First-principles data

compound & space group & case & functional & calculated VBM–CBM gap [eV] & measured \\
\hline
Ga$_4$PSb$_3$ & R3m, rhombohedral & on the lattice of Ga4PAs3 & GGA-PBEsol & 0.00 & - \\
CaGeP$_2$ & I-42d, tetragonal & - & HSE & 1.52 & - \\
CdHgO$_2$ & P4/mmm, tetragonal & - & rMS-RPBEl & 0.00 & - \\
zinc nitride & R-3c, rhombohedral & - & TASK & 0.58 & Zn3N2 (cubic anti-bixbyite, Ia-3): band gap = 1.15 eV (film, optical transmittance and reflectance) \\
Nb2PdSi2 & Immm & +1.5% uniaxial strain along [100], other dimensions held & r2SCAN+rVV10 & 0.00 & - \\
TiTaCu & P4/nmm, tetragonal & at 6 GPa & HSE & 0.00 & - \\
V3GeS8 & Immm & - & HSE & 0.00 & - \\
manganese aluminum & P4/mmm, tetragonal & at 10 GPa & HISS & 0.00 & - \\
ordered In$_{0.5}$Ga$_{0.5}$AlO$_{3}$ & #148 & uniaxial strain ε = +0.5% along [0001] & DFT-LDA & 3.06 & - \\
SrZrO3 & R3c & on the lattice of CaZrO3 & r2SCANh & 5.39 & - \\
V$_6$IrNi & Pm-3, cubic & - & HSE & 0.00 & - \\
PbSi$_4$O$_9$ & C2, monoclinic & - & WC & 3.33 & - \\
CaRu$_2$GeAs & I4mm, tetragonal & - & HISS & 0.00 & - \\
In3BNSb3 & R3m & - & GGA-PBEsol & 0.00 & - \\
Pd3SeS5 & P3m1 & - & HSE06+D3(BJ) & 0.00 & - \\
HgMoO4 & C2/c & - & HISS & 4.46 & - \\